Compound  Space group  System  Method  Remark  Result  experiment
Ca2Pd3Zn  R-3m, #166  Pd_Zn[0] center, simulation box of 24 atoms  PBEsol  -  DOS near EF (about ±0.4 eV) 0.365 states/eV per atom  -
PdSi2Ti2  C2/m, #12  V_Ti[0] center (site 1 of 2), simulation box of 30 atoms  HSE06  -  DOS near EF (about ±0.4 eV) 0.422 states/eV per atom  -
(0 1 0)-oriented Na2Ni2S4Ti surface  C2/m, #12  film thickness 3.5 Å  r2SCAN  -  calculated direct gap Eg,dir 0.266 eV  -
delta-Cr  -  -  r2SCAN  -  unit-cell edge length a 4.509 Å  a = 4.588 Å (Cr3Si type)
(1 0 0)-oriented F4Tl2Zn surface  I4/mmm, #139  film thickness 10.3 Å  optB86b-vdW  -  E_vac − E_VBM 6.27 eV  -
Ag3Al2Au8  Cmmm, #65  Sn_Al center, site fraction 1/4  r2SCAN  -  unit-cell edge length a 7.740 Å; unit-cell parameter b 15.56 Å; c-axis length 4.107 Å; average distance from the dopant site to its 8 nearest neighbors 2.753 Å; lattice volume change on a per-atom basis 3.460 %  -
(1 1 0)-oriented thortveitite-type Ge2O7Sc2 surface  C2/m, #12  film thickness 10.3 Å  LDA  doubtful: it includes the strain energy of another functional's geometry  surface energy γ 1.10 J/m²  -
Co4CuNb  F-43m, #216  Co_Nb[0] center, vs. pure elements, 24 atoms/cell  MS1  doubtful: it includes the strain energy of another functional's geometry  formation enthalpy 1.59 eV  -
(0 1 0)-oriented Cd3O2S surface  Cc, #9  film thickness 17.0 Å  r2SCAN+rVV10  doubtful: it includes the strain energy of another functional's geometry  surface energy γ 0.77 J/m²  -
Ca3Mg4Y2  P-3m1, #164  -  PBEsol  -  cell volume per atom 29.5 Å³ per atom  -
ordered Ga0.125Al0.875Sb  Pmm2, #25  -  r2SCAN50  -  calculated VBM–CBM gap 3.40 eV  -
HfAuIn  I4/mmm  (110) surface, 9.5 Å film  r2SCAN+SOC  -  DOS near EF (about ±0.2 eV) 0.454 states/eV per atom  -
magnetite (Fe3O4)  Fd-3m, #227  Cl_Fe center (4-fold site), site fraction 1/12  r2SCAN  -  substitution energy 4.43 eV  -
Br6CrMgRb  -  (11-20) thin film, around 10 angstroms thick, outermost bromine swapped out for iodine  r2SCAN  -  largest atomic spin magnetic moment 3.006 Bohr magnetons  -
Ta2O5  Cmmm  -  r2SCANh  -  calculated largest spacing between adjacent energy levels near the Fermi level 3.502 eV; calculated gap between the highest occupied and lowest unoccupied levels 3.502 eV  Ta2O5 (phase not stated): band gap = 4.2 eV (300 K)
Hf2PdCu2  P4/mbm  (101) surface, 12.3 Å film  r2SCAN+SOC  -  DOS near EF (about ±0.2 eV) 0.768 states/eV per atom  -
Ag3Au4Pd  I4/mmm, #139  -  EAM (force field)  -  lowest zone-center optical phonon frequency (negative if imaginary) 59.74 cm^-1  -
MgO8Ta2Zr  P2, #3  V_O[0] center (site 1 of 4), simulation box of 24 atoms  HISS  -  calculated largest spacing between adjacent energy levels near the Fermi level 3.448 eV; calculated gap between the highest occupied and lowest unoccupied levels 2.521 eV  -
(1 0 0)-oriented CCaNNi surface  P4/nmm, #129  film thickness 5.1 Å  LDA  doubtful: it includes the strain energy of another functional's geometry  surface energy γ 1.74 J/m²  -
C2N2NiS2  C2/m, #12  -  LDA  -  largest atomic spin magnetic moment 1.247 Bohr magnetons  ordered moment = 1.75 μB (for Ni, at 1.5 K, by neutron diffraction, on a powder)
(1 1 0)-oriented AgBi3Br2O4 surface  Amm2, #38  film thickness 3.9 Å  vdW-DF3-opt1  doubtful: it includes the strain energy of another functional's geometry  surface energy γ 0.60 J/m²  -
(1 0 0)-oriented PtRuScSn surface  I-4m2, #119  film thickness 6.4 Å  HISS  doubtful: it includes the strain energy of another functional's geometry  surface energy γ 1.92 J/m²  -
Ge2Se2SnTe  Cmc2_1, #36  -  LDA  -  calculated direct gap Eg,dir 0.731 eV  -
BaAs2P  C2/m  -  PET-OMat-S (machine-learned potential)  without LO-TO splitting  ω_max(Γ) 408 cm^-1  -